Calculated properties

compound	space group	lab value	method	result
trigonal rubidium scandium double tungstate	P-3m1	-	HSE06	calculated direct gap Eg^dir 5.82 eV
monoclinic nickel diphosphide	-	band gap = 0.5 eV (monoclinic, polycrystal, thermal gap extrapolated to 0 K, resistivity vs temperature)	r2SCAN	calculated direct gap Eg^dir 0.54 eV
tetragonal AgAlH4	I-4	-	HSE06	calculated direct gap Eg^dir 5.21 eV
Pb4MgIn2O8	P-1	-	HSE06	calculated direct gap Eg^dir 1.87 eV
Ba3O(OH)4	P-3m1	-	HSE06	calculated direct gap Eg^dir 4.71 eV
rhombohedral SbPSe3	R3m	-	HSE06	calculated direct gap Eg^dir 0.76 eV
rhombohedral InGeTe3	R-3	-	HSE06	calculated direct gap Eg^dir 1.28 eV
layered perovskite KLaTiO4	-	band gap = 4.09 eV (powder)	HSE06	calculated direct gap Eg^dir 4.25 eV; ρ_calc 4.86 g/cc; decomposition energy (negative if stable) -10 meV atom⁻¹
tetragonal Ag2BeTe2	P-4m2	-	HSE06	calculated direct gap Eg^dir 1.01 eV
monoclinic ordered SrI1.5Br0.5	P21	-	HSE06	calculated direct gap Eg^dir 4.90 eV; calculated band-gap energy (incl. SOC) 4.58 eV
β-calcium tetraborate	-	-	HSE06	calculated direct gap Eg^dir 8.93 eV
trigonal Hg3TiSe2F6	P-3m1	-	HSE06	calculated direct gap Eg^dir 4.16 eV